Simulation summary

Compound  Space group  System  measured  Method  Remark  Result
RbGeO  I4/mmm  -  -  MACE-MPA-0 (machine-learned potential)  doubtful: it relaxed to a cell whose proportions differ from the given one's by over 8%  atomic volume 29.7 Å^3/atom
Hf5Zn4Al  P4/mmm  -  -  HSE06 hybrid DFT  -  formation energy per atom -0.20 eV/atom
KMnCl3  Pm-3m  -  -  r2SCAN meta-GGA  -  atomic volume 25.0 Å^3/atom
GaN  R3m  -  GaN (P63mc): volume = 11.52 Å³/atom (diffraction)  MACE-MPA-0 (machine-learned potential)  -  atomic volume 11.7 Å^3/atom
Bi2WO6  Aea2  (001)-plane biaxial strain: -4.5%  -  GGA-PBEsol  -  strain energy Es 35.15 meV per atom; ⟨σ∥⟩ (tension positive) -9.669 GPa
SnS2  R-3m  under uniaxial strain of -2.4% in the [1-100] direction  -  HSE06+D3  -  atomic volume 23.4 Å^3/atom
CaLaGaSn  Amm2  -  -  DFT-LDA  -  calculated E_gap 0.00 eV
Sc2Mn2Ga2C  C2/m  -  -  GGA-PBEsol  -  electronic density of states near the Fermi level (within about 0.2 eV) 0.599 states/eV per atom
ZrCo2Ge3  I4/mmm  biaxially strained by -3% in the (001) plane, cell otherwise fixed  -  r2SCAN meta-GGA  -  average nearest-neighbour interatomic distance 2.345 Å; shortest bond length from Co to its first coordination sphere 2.217 Å; distance from cobalt to the furthest atom in its first coordination sphere 2.305 Å
TiMnRhGe  F-43m  -  -  r2SCAN meta-GGA  -  formation energy per atom -0.54 eV/atom
CoNi2Ag3Al6  Pm  -  -  HSE06 hybrid DFT  -  net magnetization 0.10 μB per atom
Sr3V2O8  R-3m  biaxially strained by +3% in the (0001) plane, cell otherwise fixed  -  HSE06 hybrid DFT  -  average nearest-neighbour interatomic distance 1.888 Å; shortest bond length from Sr to its first coordination sphere 2.435 Å; distance from strontium to the furthest atom in its first coordination sphere 2.979 Å
Cd3Zn2Se4Te  R3m  -  -  PET-OMAD-S+D3(BJ) (machine-learned potential)  without LO-TO splitting  highest Γ-point phonon frequency 226 cm⁻¹
Zr3NbCN3  Amm2  -  -  HSE06 hybrid DFT  -  calculated E_gap 0.00 eV
pyrolusite (MnO2)  -  -  formation enthalpy = -520.9 kJ/mol, or -1.8 eV/atom (pyrolusite, 298 K)  DFT-LDA  doubtful: it includes the strain energy of another functional's geometry  formation energy per atom -1.97 eV/atom
Ta2GeSeTe  P3m1  -  -  r2SCAN+rVV10  -  formation energy per atom -0.39 eV/atom
δ-GaSe  P63mc  -  a = 3.755, c = 31.99 Å (δ, single crystal, X-ray diffraction); GaSe (hexagonal (lamellar)): density = 5.01 g/cm³  HSE06+D3  -  a-axis lattice constant 3.760 Å; unit-cell edge length c 32.71 Å; crystal density 4.932 g/cm3; average nearest-neighbour interatomic distance 2.453 Å; shortest bond length from Se to its first coordination sphere 2.457 Å; distance from selenium to the furthest atom in its first coordination sphere 2.458 Å
ZrNb2Pt  Ama2  pressurized to 6 GPa  -  SCAN  -  electronic density of states near the Fermi level (within about 0.2 eV) 0.568 states/eV per atom
double perovskite Cs2AgAsCl6  Fm-3m  -  -  evGW0@r2SCAN  -  calculated E_gap 2.42 eV
La2Ti2O5Se2  I4/mmm  -  -  GGA-PBEsol  -  strong-absorption onset (α = 10 μm⁻¹) 2.172 eV; reflectance (589 nm) 29.27 %; n(589 nm) 3.303; optical constant k at λ = 589 nm 0.405; n(193 nm) 1.876; optical constant k at λ = 193 nm 1.569
W4Mo3  I4/mmm  +1% uniaxial strain along [110]  -  r2SCAN+rVV10  doubtful  electronic density of states near the Fermi level (within about 0.2 eV) 0.441 states/eV per atom
La2Dy2Ge2O  I4/mmm  -  -  HSE06 hybrid DFT  -  calculated E_gap 0.00 eV
PbZrO3  R-3c  -  PbZrO3 (Pbam): volume = 14.25 Å³/atom (300 K, diffraction)  revTPSS  -  atomic volume 14.1 Å^3/atom
Y3Ni4Pb4  Immm  -  -  MACE-MPA-0 (machine-learned potential)  without LO-TO splitting  highest Γ-point phonon frequency 178 cm⁻¹
Sc5Sb4Se  I4/m  under uniaxial strain of +0.75% in the [100] direction  -  GGA-PBEsol  -  atomic volume 23.6 Å^3/atom
Mg2Cd3ZnO6  P2/m  -  -  GGA-PBEsol  -  formation energy per atom -1.60 eV/atom
GePtO4  I41md  -  -  SCAN  doubtful: it includes the strain energy of another functional's geometry  formation energy per atom -1.31 eV/atom
WRuCu  I4mm  on the lattice of NbRuCu  -  r2SCAN meta-GGA  -  net magnetization 0.25 μB per atom
YbMnIn5  P4/mmm  -  -  v2-sregTM  doubtful  spin polarization near the Fermi level -22.98 %
zinc-blende MgSe  F-43m  +3% biaxial strain in the (001) plane, other dimensions held  -  DFT-LDA  -  strain energy Es 14.42 meV per atom; ⟨σ∥⟩ (tension positive) 2.866 GPa
Ag2CdZn3Ga2S8  P1  pressurized to 4 GPa  -  DFT-LDA  -  directionally averaged hole effective mass (harmonic mean) 0.461 m0
In4AlAs2Sb3  Imm2  -  -  PET-MAD-S 1.6 (machine-learned potential)  -  atomic volume 31.0 Å^3/atom